DFT results

At the r2SCAN+rVV10 level, C18H16N6 (space group P21/c) shows a theoretical bandgap of 3.28 eV. At the HSE06 level, Ba2VCl6 (space group P21/c) shows a theoretical bandgap of 4.39 eV. According to r2SCAN, Heusler ScPd2Pb has a theoretical bandgap of 0.00 eV. At the HSE06 level, sodium thallium molybdenum fluoride (Na2TlMoF6) (space group No. 14) shows a theoretical bandgap of 3.19 eV. At the HSE06 level, Ag3SF (space group No. 14) shows a theoretical bandgap of 0.93 eV. At the HSE06 level, Li3VO4 (space group Pnma) shows a theoretical bandgap of 5.63 eV. As measured, Li3VO4 (Pmn21) has an optical gap of 3.87 eV (single crystal, UV-visible transmission edge). According to r2SCAN+rVV10, TlHg2InBr8 (space group P-1) has a theoretical bandgap of 2.09 eV. According to HSE06, K4MgZnSn2 (space group C2/m) has a theoretical bandgap of 0.53 eV. At the HSE06 level, rubidium copper nickel fluoride (Rb3CuNi2F9) (space group No. 12) shows a theoretical bandgap of 4.33 eV. At the r2SCAN+rVV10 level, Rb4TlLa3S8 (space group R-3m) shows a theoretical bandgap of 0.73 eV. According to HSE06, RbInP2Se7 (space group No. 5) has a theoretical bandgap of 2.14 eV. At the HSE06 level, Rb3Ag2HAs4O14 (space group No. 2) shows a theoretical bandgap of 2.35 eV. According to r2SCAN+rVV10, Fr4O5At (space group No. 79) has a theoretical bandgap of 0.81 eV. According to HSE06, potassium lanthanum bismuth oxide (K4La3BiO8) (space group No. 166) has a theoretical bandgap of 4.30 eV. According to r2SCAN, Ti6Ga5Al (space group C2/m) has a theoretical bandgap of 0.00 eV. At the r2SCAN level, BiFeIO6 (space group No. 163) shows a theoretical bandgap of 0.65 eV. According to HSE06, Sn2AsP (space group No. 166) has a theoretical bandgap of 0.00 eV. At the HSE06 level, PbTe5O11 (space group No. 15) shows a theoretical bandgap of 4.36 eV. At the HSE06 level, CaAg4P2 (space group R-3m) shows a theoretical bandgap of 0.00 eV. At the HSE06 level, C21H16ClNO (space group No. 2) shows a theoretical bandgap of 3.22 eV. At the r2SCAN level, Pd2Cu2Au5 (space group P-1) shows a theoretical bandgap of 0.00 eV. According to HSE06, Ba3YRh2O9 (space group P-3m1) has a theoretical bandgap of 0.51 eV. According to r2SCAN, intermetallic MgPd2Ga8 (space group No. 12) has a theoretical bandgap of 0.00 eV. According to HSE06, C4H8N6O2 (space group No. 14) has a theoretical bandgap of 5.63 eV. According to r2SCAN+rVV10, KDyS2 (space group R-3m) (remark: 4f levels left out) has a theoretical bandgap of 2.62 eV. At the HSE06 level, LuSe2Br2 (space group No. 2) shows a theoretical bandgap of 1.95 eV. At the HSE06 level, Sr3GeSe4 (space group No. 25) shows a theoretical bandgap of 1.71 eV. At the HSE06 level, Sr2Ca2As2O (space group No. 139) shows a theoretical bandgap of 1.75 eV. At the HSE06 level, barium zirconium tin oxide (Ba2ZrSnO6) (space group No. 225) shows a theoretical bandgap of 5.85 eV. Experimentally, BaZr0.5Sn0.5O3 (alloy, Pm-3m) has a band gap of 4.2 eV (UV-vis diffuse reflectance at room temperature). According to HSE06, B8O (space group No. 12) has a theoretical bandgap of 3.29 eV. According to HSE06, RbPm2F7 (space group Cmmm) (remark: 4f levels left out) has a theoretical bandgap of 8.36 eV. At the HSE06 level, Mg2In2Se5 (space group P-3m1) shows a theoretical bandgap of 1.45 eV.